Computed values

## monoclinic CuNa5O4 (C2/m, monoclinic)
r2SCAN+D3(BJ) results
formation energy from the elements: -1.30 eV/atom

## KTaO3 (R-3)
GGA-PBEsol results
mean atomic volume: 15.1 Å3/atom
expt.: KTaO3 (Pm-3m): volume 12.69 Å³/atom (298 K, diffraction)

## hexagonal BiBa (P-62m, hexagonal)
HSE06 hybrid DFT results
theoretical electronic band gap: 0.30 eV

## orthorhombic ordered Al0.8Ga0.2N (Immm, orthorhombic), ε_biax = -3.6% in the (001) plane, all other strains zero
GGA-PBEsol results
strain energy: 51.03 meV/atom
mean in-plane stress σ∥ (positive = tensile): -28.91 GPa